DFT (PBE) run on full-Heusler Ni2MnSn, -0.75% isotropic strain within the (111) plane finished: magnetic moment = 1.02 μB/atom; vs measured: unstrained Ni2MnSn (L2_1 Heusler, Fm-3m): saturation moment per atom 1.05 μB
r2SCAN meta-GGA run on Pb2SbTaO6 (P4/mmm), keeping the Ba2SbTaO6 lattice finished: DOS near E_F (about ±0.2 eV) = 0.164 states/eV per atom
r2SCAN+rVV10 run on TaFeGe (P-62m), ferromagnetic (0001) sheets with alternating magnetization finished: DOS near E_F (about ±0.4 eV) = 0.463 states/eV per atom, largest atomic spin magnetic moment = 2.276 μB, energy difference E − E(FM start) = -75.74 meV per Fe atom
MACE-MPA-0 (machine-learned potential) run on LiInSi2O6 (Pmm2) finished: mean atomic volume = 10.6 Å3/atom; vs measured: LiInSi2O6 (C2/c): volume 11.19 Å³/atom (diffraction)
DFT-LDA run on W2SSe3 (P3m1) (remark: doubtful: it includes the strain energy of another functional's geometry) finished: ΔH_f = -0.71 eV/atom
rev-vdW-DF2 run on 1T-SnSe2 (P-3m1), +5.4% shear strain between [1-100] and [0001] (remark: doubtful: the gap is so narrow that the bands may be inverted) finished: effective mass of electrons = 0.26 m₀; vs measured: unstrained SnSe2 (trigonal, P-3m1): electron mass 0.4 m_e
r2SCAN meta-GGA run on Na2HCl (R-3m), -1.6% isotropic strain within the (0001) plane finished: mean atomic volume = 17.9 Å3/atom
DFT (PBEsol) run on MnCr2Se4 (C2/m) finished: calculated band-gap energy = 0.00 eV
DFT (PBEsol) run on BaMnSb2 (I4/mmm) (remark: not the ground state) finished: magnetic moment = 0.91 μB/atom
PET-OMat-S (machine-learned potential) run on LaRh5 (P6/mmm) finished: lowest q = 0 optical phonon frequency ν_opt (minus sign if imaginary) = 35.91 1/cm
revPBE run on Rh3Cu3Sn2 (R-3m) finished: calculated band-gap energy = 0.00 eV
PW91 run on antifluorite sodium telluride finished: mean atomic volume = 32.8 Å3/atom; vs measured: volume 32.42 Å³/atom (diffraction)
PET-MAD-S 1.6 (machine-learned potential) run on ZrO2 (Pca21), +3% uniaxial strain along [010] finished: mean atomic volume = 11.5 Å3/atom; vs measured: unstrained ZrO2 (Pca21): volume 11.28 Å³/atom (diffraction)
r2SCAN meta-GGA run on In3GaN4 (Pm), +3.6% shear, axes [010] and [100] finished: lowest q = 0 optical phonon frequency ν_opt (minus sign if imaginary) = 86.57 1/cm
DFT (PBE) run on 3C-silicon carbide (remark: without LO-TO splitting) finished: top zone-centre optical mode = 775 1/cm; vs measured: highest zone-centre phonon 797.5 cm⁻¹ (3C (zinc blende), 292 K, FTIR reflectance)
DFT (PBEsol) run on MgBi (P-6m2), +2% isotropic strain within the (0001) plane finished: mean atomic volume = 26.9 Å3/atom
r2SCAN+rVV10 run on WPt (P4/nmm) finished: calculated band-gap energy = 0.00 eV
r2SCAN meta-GGA run on Sb2Se2Te, sheet, -3% biaxial strain in its plane (remark: without LO-TO splitting) finished: top zone-centre optical mode = 214 1/cm
DFT (PBE) run on B5N4P (R3m), -3% isotropic strain within the (0001) plane finished: mean atomic volume = 6.7 Å3/atom
DFT (PBE) run on CaMg4Y (P-6m2), -0.8% isotropic strain within the (0001) plane (remark: doubtful: it includes the strain energy of another functional's geometry) finished: energy difference ΔE with respect to the unstrained lattice = 2.752 meV/atom
DFT-LDA run on orthorhombic magnesium silicon nitride finished: lattice parameter along the a axis = 5.246 Å, b = 6.421 Å, c = 4.960 Å, crystal density = 3.197 g/cm^3, mean nearest-neighbour distance = 1.816 Å, shortest N nearest-neighbour distance = 1.729 Å; vs measured: a = 5.271, b = 6.469, c = 4.984 Å (10 K, time-of-flight neutron powder diffraction, on the paper's own axes), density 3.12 g/cm³ (X-ray density, X-ray powder diffraction)
rev-vdW-DF2 run on boron nitride (P-6m2), ε_[11-20] = +1%, uniaxial (remark: without LO-TO splitting) finished: top zone-centre optical mode = 1332 1/cm; vs measured: unstrained BN (hexagonal, P63/mmc): highest zone-centre phonon 1370 cm⁻¹ (Lorentz oscillator parameters from literature infrared data)
Stillinger-Weber (force field) run on 4H-zinc sulfide, +0.8% isotropic strain within the (0001) plane finished: energy difference ΔE with respect to the unstrained lattice = 0.730 meV/atom, average in-plane normal stress (+ tensile, − compressive) = 0.736 GPa
DFT (PBEsol) run on InBPAs (Pmm2) (remark: doubtful) finished: DOS near E_F (about ±0.2 eV) = 0.101 states/eV per atom